Calculated properties

1. CdCl2-type CoCl$_2$, two-dimensional structure, 2 layers: r²SCAN+SOC IP 6.90 eV
2. monoclinic RuPS in P2$_1$/c, No. 14, (100) surface, 10.7 Å film: LDA IP 5.38 eV
3. orthorhombic Sr$_3$As$_2$ in Immm, No. 71, (010) surface, 6.0 Å film: TM IP 2.96 eV
4. scheelite-type RbReO$_4$, (001) surface, 9.7 Å film: BEEF-vdW IP 7.86 eV
5. Mg2CuInS4 in I-42m, (100) surface, 11.2 Å film: r2SCAN IP 5.15 eV
6. monoclinic Rb$_2$Te$_5$ in C2/m, No. 12, (110) surface, 13.5 Å film: sX-LDA IP 4.01 eV
7. monoclinic ZrSe$_2$Cl$_2$ in C2/m, No. 12, two-dimensional structure, 1 layer: HSE12 IP 6.69 eV
8. tetragonal In$_3$GaP$_4$ in I$\bar{4}$2m, No. 121, (100) surface, 11.5 Å film: r2SCAN IP 5.50 eV
9. orthorhombic CsK$_2$Cl$_3$ in Immm, No. 71, (010) surface, 6.6 Å film: HSE12 IP 7.14 eV
10. monoclinic Sb$_2$Se$_3$ in P2$_1$/c, No. 14, two-dimensional structure, 2 layers: vdW-DF-C09 IP 5.17 eV [measured: Sb2Se3 (orthorhombic, Pbnm setting, Pnma): ionisation energy = 5.13 eV ((100) face, XPS valence band edge and secondary electron cut-off)]
11. CaInBr$_3$, film with its surfaces parallel to the (010) planes, about 14 Å thick, with Tl for the outermost In: HISS+SOC IP 5.91 eV
12. RbNa2TaSe4 in I-42m, (100) surface, 11.3 Å film: BEEF-vdW IP 5.96 eV